DFT results

compound & symmetry & case & method & remark & result & measured \\
\hline
Zn₃CdSn₂O₈ & #6 & uniaxial [001] strain of -3.6%, laterally clamped & AM05 & - & electron effective mass m* 0.17 m0 & - \\
cubic perovskite lead metastannate & - & - & DFT (PBEsol) & doubtful & theoretical E_gap 1.37 eV & PbSnO3 (Fd-3m): band gap = 2.8 eV (powder, UV-vis diffuse reflectance) \\
CoWP & #62 & (001)-plane biaxial strain: -1.5% & DFT (PBE) & - & longest W–X distance (X = first-shell neighbor) 3.055 angstrom; strain perpendicular to the (001) plane 1.342 % & - \\
Sn2PbSi & P3m1 & - & DFT (PBE) & - & density of states within about 0.2 eV of the Fermi energy 0.162 states/eV per atom; modulus of rigidity (Hill average) 20.68 GPa; E_VRH 52.45 GPa; C11 66.14 GPa; C12 26.85 GPa; C13 18.27 GPa & - \\
WMoSe₂Te₂ & #187 & (0001)-plane biaxial strain: -0.5% & r2SCAN+D3(BJ) & - & energy relative to the unstrained structure 0.761 meV per atom; mean in-plane stress (negative in compression) -0.981 GPa & - \\
Sr₂GaVO₆ & #225 & - & HSE06 hybrid DFT & - & theoretical direct band gap 2.915 eV & - \\
AlB₇As₈ & #25 & - & rev-vdW-DF2 & - & ΔHf 0.51 eV atom⁻¹ & - \\
tin(II) bromide & - & 2D form & r2SCAN meta-GGA & - & theoretical direct band gap 2.996 eV & - \\